ZrCl3 (P63/mcm) by DFT (LDA) → enthalpy of formation -1.98 eV per atom; vs observed: ZrCl3 (phase not stated): formation enthalpy = -179 kcal/mol (single crystal, 298.15 K)
B2 HfRu (Pm-3m) by BEEF-vdW → enthalpy of formation -0.81 eV per atom; vs observed: formation enthalpy = -183.6 kJ/mol (calorimetry)
CuFeS2 (I-42d) by OFR2 → enthalpy of formation -0.41 eV per atom; vs observed: formation enthalpy = -194.9 kJ/mol, or -0.505 eV/atom (chalcopyrite, 298 K)
GdPd (Cmcm) by DFT (r2SCAN) → enthalpy of formation -0.84 eV per atom; vs observed: formation enthalpy = -165 kJ/mol, or -0.856 eV per atom (by direct synthesis calorimetry)